Computed values

When trigonal RbIrTeO6 (P312) is calculated with HSE06, the computed least direct gap is 1.81 eV.
We ran GW (G0W0@r²SCAN) on tetragonal Ca3SnTe4 (P4/mmm) and found that its computed least direct gap is 1.11 eV, its quasiparticle weight at valence top is 0.76, its quasiparticle weight at conduction bottom is 0.76, its computed band gap with spin-orbit coupling is 0.97 eV and its computed least direct gap with spin-orbit coupling is 0.97 eV.
We ran r2SCAN on triclinic Li2PuMo2O10 (P-1) and found that its computed least direct gap is 1.63 eV and its computed band gap with spin-orbit coupling is 1.49 eV.
We ran HSE06 on monoclinic FrGdMo2O8 (P2/c) and found that its computed least direct gap is 5.08 eV and its computed band gap with spin-orbit coupling is 5.07 eV.
We ran HSE06 on SrPdPtO6 (P312) and found that its computed least direct gap is 1.09 eV.
When Hg3PuO2F6 (Cmmm) is calculated with HSE06, the computed least direct gap is 2.51 eV.
We ran r²SCAN+rVV10 on C15H9BrN2O3S (P-1) and found that its computed least direct gap is 2.25 eV.
We ran HSE06 on triclinic La2ZnCrO6 (P-1) and found that its computed least direct gap is 2.51 eV.
We ran HSE06 on CuPuBr6 (C2/m) and found that its computed least direct gap is 1.88 eV.
When rhombohedral Ba2MnTiS6 (R-3m) is calculated with r2SCAN, the computed least direct gap is 0.06 eV.
When Cr3BO6 (Pnma) is calculated with HSE06, the computed least direct gap is 4.26 eV.
When MnTe2O5 (Pbcn) is calculated with HSE06, the computed least direct gap is 3.17 eV and the computed band gap with spin-orbit coupling is 2.96 eV.
We ran r²SCAN+rVV10 on rhombohedral TlIn2AcBr6 (R3) and found that its computed least direct gap is 3.03 eV and its computed band gap with spin-orbit coupling is 2.79 eV.
When monoclinic RbPb2P5O15 (Pc) is calculated with HSE06, the computed least direct gap is 5.78 eV, the computed band gap with spin-orbit coupling is 5.30 eV and the computed least direct gap with spin-orbit coupling is 5.30 eV.
We ran HSE06 on monoclinic Cs2Fe(SO4)2·6H2O (P21/c) and found that its computed least direct gap is 4.31 eV.
When SrY2O4 (Pnma) is calculated with HSE06, the computed least direct gap is 5.31 eV and the computed band gap with spin-orbit coupling is 5.31 eV. Experimentally, it has a band gap of 6.1 eV (vacuum-ultraviolet reflectance).